Calculated properties

## Ga4AsSb3 (#25)
HSE06 results
calculated band gap: 0.69 eV
experiment: GaAs0.25Sb0.75 (alloy, F-43m): band gap 0.68 eV (polycrystal, 300 K, optical)

## BaGaAlSe4 (#125), +0.75% (001) biaxial strain
HSE06 results
volume per atom: 29.7 Å3/atom

## SrMgRh2Ge2 (P-3m1), on the lattice of CaMgRh2Ge2
PBEsol results
resistivity ρ at 300 K: 17.2 micro-ohm cm

## Cu2ZnSnS4 (I-4), +3.6% biaxial strain in the (001) plane, other dimensions held
LDA results
calculated band gap: 0.00 eV

## InPbO3 (#162)
LDA results
volume per atom: 17.5 Å3/atom

## MoAl3 (P63/mmc)
r2SCAN results
formation energy: -0.17 eV/atom

## Sr3BaS4 (#221)
SevenNet-l3i5+D3(BJ) (machine-learned potential) results
formation energy: -2.26 eV/atom

## Mn2NiPt9 (#164), +1.6% (0001) biaxial strain
PBEsol results
density of states within about 0.4 eV of the Fermi energy: 1.115 states/eV per atom
degree of spin polarisation around EF: 0.45 %
highest spin moment of any atom: 3.761 μB
strain energy Es: 9.909 meV atom⁻¹
mean biaxial stress (tension positive): 6.607 GPa

## Mo2Ag2Cu (#107), +2.4% uniaxial deformation along [001], cell otherwise fixed
EAM (force field) results
remark: doubtful: it relaxed to a cell whose proportions differ from the given one's by over 8%
strain energy Es: 4.251 meV atom⁻¹
longitudinal stress in uniaxial tension (+) or compression (−): 3.444 GPa

## Ni2AuGa (#123), -1.2% (001) biaxial strain
HSE12s results
calculated band gap: 0.00 eV

## RuTeF (#156)
PBEsol+DMFT results
largest local d moment surviving at long times in the paramagnet: 0.621 μB
max. instantaneous d moment: 1.662 μB
quasi-particle mass in units of the bare band mass: 1.733

## NaYRuH6 (#216)
PBEsol+DMFT results
largest local d moment surviving at long times in the paramagnet: 0.019 μB
max. instantaneous d moment: 1.278 μB

## SrGeF6 (#148)
PBEsol results
me*: 0.67 m0

## W2O2I5Br3 (P1)
r²SCAN+rVV10 results
me*: 0.37 m0

## InAl3Ga3P4Sb3 (#8)
r2SCAN results
hole effective mass mh* harmonically averaged over directions: 0.311 m0
maximum zone-centre phonon frequency ω_max of the modelled cell: 424.9 cm^-1
energy of mixing ΔE_mix (reference states: InGa6P4Sb3 and InAl6P4Sb3, both in space group Cm): 2.026 meV atom⁻¹

## Ga4NP2As (#8), +1.2% (001) biaxial strain
r2SCAN results
longest center-to-vertex distance in the P coordination polyhedron: 2.395 Å
out-of-plane strain ε⊥ for the (001) orientation: -0.902 %

## Au2HgSiTe4 (#121)
HISS results
me*: 0.03 m0

## Sr2MgSbAs (#36)
r2SCAN results
formation energy: -1.21 eV/atom

## Rb2TlI3 (#71)
PBEsol results
remark: without LO-TO splitting
highest optical phonon frequency at Γ: 89 cm^-1

## LaAg4In2 (#139)
r²SCAN+SOC results
volume per atom: 21.3 Å3/atom

## Ta4NiIr7 (#12), +2% (001) biaxial strain
HSE06 results
remark: without LO-TO splitting
highest optical phonon frequency at Γ: 204 cm^-1

## BeZn3S4 (P-4m2)
r2SCAN results
lowest zone-center optical phonon frequency (negative if imaginary): 82.81 cm^-1
relative permittivity εr (electronic contribution, averaged over directions): 5.314
long-wavelength index of refraction (isotropic average): 2.305
birefringence n∥ − n⊥ relative to the optic axis: 0.017

## KNa2Au3SbP (R3m)
r2SCAN results
remark: without LO-TO splitting
highest optical phonon frequency at Γ: 329 cm^-1

## In6P3AsSb2 (#156), -1% uniaxial deformation along [1-100]
r²SCAN+D3(BJ)-ATM+SOC results
volume per atom: 28.7 Å3/atom

## rock-salt ScS
LDA results
volume per atom: 16.6 Å3/atom
experiment: volume 17.23 Å³/atom (diffraction)

## IrAgCuGa (F-43m)
optB88-vdW results
volume per atom: 14.8 Å3/atom

## Ga3AlPAs3 (#160)
B3PW91 results
calculated smallest valence-to-conduction band gap at the same k-point: 2.102 eV

## AgHg2I5 (#1)
r2SCAN results
hole effective mass mh* harmonically averaged over directions: 1.262 m0

## Pb3P4 (#215)
PBEsol results
remark: doubtful: two programs disagree under PBEsol
VRH Poisson's ratio: 0.181

## KPtO6I (P312), -0.75% biaxial strain in the (11-20) plane
LDA results
volume per atom: 14.9 Å3/atom

## ZnCu3O4 (#25)
MS-PBEl results
net magnetic moment μ: 0.29 μB per atom

## TaAu (#123)
SevenNet-l3i5 (machine-learned potential) results
remark: without LO-TO splitting
highest optical phonon frequency at Γ: 145 cm^-1